Computed values

Nb-Mo compound NbMo (Pm-3m, no. 221), 1/1 SL / vdW-DF2 / average volume per atom 17.9 Å³/atom
NaI (Fm-3m) / DFT (PBEsol) / average volume per atom 32.7 Å³/atom [experiment: volume = 33.90 Å³/atom (diffraction)]
rock-salt RbCl / PBE+D3 / average volume per atom 38.4 Å³/atom [experiment: volume = 35.63 Å³/atom (diffraction)]
NiCoSi2 (nickel cobalt silicide) (P4/mmm, no. 123) / DFT-LDA / average volume per atom 10.5 Å³/atom
B2PSb (R3m, no. 160) / revPBE+D3(BJ)+SOC / average volume per atom 14.3 Å³/atom
rutile GeO2 (P42/mnm) / DFT (PBE) / average volume per atom 9.9 Å³/atom [experiment: volume = 9.22 Å³/atom (diffraction)]
Cs-Bi compound CsBi2 (Fd-3m, no. 227) / DFT (PBEsol) / average volume per atom 37.0 Å³/atom
HfTaNb2C4 (hafnium tantalum niobium carbide) (I-4m2, no. 119) / DFT (PBEsol) / average volume per atom 11.3 Å³/atom
B1 NbC / RPBE / average volume per atom 11.4 Å³/atom [experiment: volume = 11.16 Å³/atom (diffraction)]
fluorite-type SrCl2 / PBE+D3(BJ) / average volume per atom 28.5 Å³/atom [experiment: volume = 28.30 Å³/atom (diffraction)]
D022 TiAl3, at 3 GPa / PET-OMat-S (machine-learned potential) / average volume per atom 15.4 Å³/atom
zinc-blende CdTe (F-43m, no. 216), under biaxial strain of +0.5% in the (001) plane / DFT (PBEsol) / average volume per atom 34.3 Å³/atom [experiment: unstrained CdTe (F-43m): volume = 34.01 Å³/atom (diffraction)]
Ta-Re compound TaRe (P4/nmm, no. 129) / DFT (PBEsol) / average volume per atom 16.0 Å³/atom
body-centered cubic Sn / DFT-LDA / average volume per atom 26.2 Å³/atom [experiment: Sn (I41/amd): volume = 27.06 Å³/atom (298 K, diffraction)]
cooperite (PtS), uniaxially strained by +0.5% along [001] / GFN1-xTB (tight binding) (remark: doubtful: it relaxed to a cell whose proportions differ from the given one's by over 8%) / average volume per atom 18.6 Å³/atom [experiment: unstrained PtS (P42/mmc): volume = 18.36 Å³/atom (diffraction)]
NaCl-type HfB / DFT (PBEsol) / average volume per atom 13.8 Å³/atom
MoSiC2 (R3m, no. 160) / r2SCAN meta-GGA / average volume per atom 11.6 Å³/atom
fluorite-type PtSn2, uniaxially strained by +3% along [111] / MACE-MPA-0 (machine-learned potential) / average volume per atom 23.7 Å³/atom [experiment: unstrained PtSn2 (Fm-3m): volume = 22.25 Å³/atom (diffraction)]
PdCuSnSb (P3m1) / r2SCAN meta-GGA / average volume per atom 19.6 Å³/atom
Al3N2P (P3m1, no. 156) / r2SCAN meta-GGA / average volume per atom 13.3 Å³/atom
AuAg2Sn (P-6m2) / DFT (PBE) / average volume per atom 20.2 Å³/atom
Ta-W compound TaW (P4/nmm, no. 129), 4/4 SL / EAM (force field) / average volume per atom 16.8 Å³/atom
CsCl-type CsBr (Pm-3m) / LAK / average volume per atom 40.4 Å³/atom
delafossite AgInO2 (R-3m, no. 166), at 5 GPa / DFT (PBEsol) / average volume per atom 14.1 Å³/atom [experiment: AgInO2 (R-3m) at ambient pressure: volume = 14.63 Å³/atom (diffraction)]